Calculated properties

Compound; Symmetry; Case; lab value; Method; Remark; Highest optical phonon frequency at Γ [1/cm]
GaAl4Sb5; Cm, #8; -; -; HSE06; without LO-TO splitting; 327
VNO2F6; Cmmm, #65; -; -; r²SCAN+D3(BJ); without LO-TO splitting; 2452
Cu2PbTe3; Imm2, #44; -; -; SevenNet-0 (machine-learned potential); "doubtful: it relaxed to a cell whose proportions differ from the given one's by over 8%; without LO-TO splitting"; 184
CsCl-type CoGa; -; [001], [110] shear strain component = +6.75%; -; AM05; without LO-TO splitting; 294
In2Ga3As5; Imm2, #44; -; In0.4Ga0.6As (alloy, F-43m): highest zone-centre phonon = 260 cm⁻¹ (far-infrared reflectivity); PBEsol; without LO-TO splitting; 256
RuPtAgAl3; Amm2, #38; -; -; HSE06; without LO-TO splitting; 376
V2Al3; C2/m; -2% uniaxial strain along [001]; -; HSE06; without LO-TO splitting; 388
HfPd; P4/nmm; -; -; HSE06; without LO-TO splitting; 160